[r2SCAN] orthorhombic MgCo2O4 (Pnma), (201) facet, nonmagnetic calculation: γ_surf = 2.4 J m⁻²
[r2SCAN+rVV10] rhombohedral K3Nd4InTe8 (R-3m): formation energy = -1.5 eV/atom
[r2SCAN] cubic KBeZn12 (Fm-3c), spin-orbit: if heavy: r2SCAN electron-phonon resistivity at 300 K in the lowest-resistivity direction, including any SOC correction = 14.67 micro-ohm cm, ratio of worst-direction to best-direction resistivity in r2SCAN, after any SOC correction = 1.00, phonon contribution to the resistivity at 77 K from Ziman's formula with the r2SCAN functional and any spin-orbit coupling (SOC) correction = 2.29 micro-ohm cm, phonon-limited TCR at 300 K (r2SCAN, including any SOC correction) = 0.365 % per K, Drude relaxation time at 300 K (r2SCAN, with any spin-orbit correction) = 28.0 fs, plasma frequency (r2SCAN, with any SOC correction) = 3.45 eV
[HSE06] rhombohedral HfSn(BO3)2 (R-3): calculated lowest direct bandgap = 4.90 eV, calculated E_gap with SO coupling = 4.76 eV, density ρ = 5.68 g cm⁻³, energy relative to competing phases = 67 meV/atom
[r2SCAN] TaVCo2Si2 (Pmc21): V/N = 12 A^3/atom
[r2SCAN] TbNbO4 (I41/amd): shear modulus μ = 46 GPa, Young's modulus = 124 GPa
[r2SCAN] LiMgAsS4 (I-4): calculated band gap E_g = 2.4 eV
[HSE06] monoclinic ordered Hf0.5Ti0.5O2 (P2/c): formation energy = -3.4 eV/atom [lab value: HfTiO4 (orthorhombic alpha-PbO2 type, disordered, Pbcn): formation enthalpy -2034 kJ/mol, or -3.513 eV/atom (powder, 298 K, oxide-melt solution calorimetry with tabulated oxide enthalpies)]
[HSE06] orthorhombic LaLuSc2Te6 (Cmc21): V/N = 35 A^3/atom
[r2SCAN] hexagonal TiWC2 (P63/mmc): V/N = 10 A^3/atom
[perturbation theory (r2SCAN+U)] monoclinic Ca2W3O8 (Cm): AMSET input high-frequency relative permittivity = 5.6
[r2SCAN+U] SrCu3Sn4O12 (Im-3): bulk modulus K = 199 GPa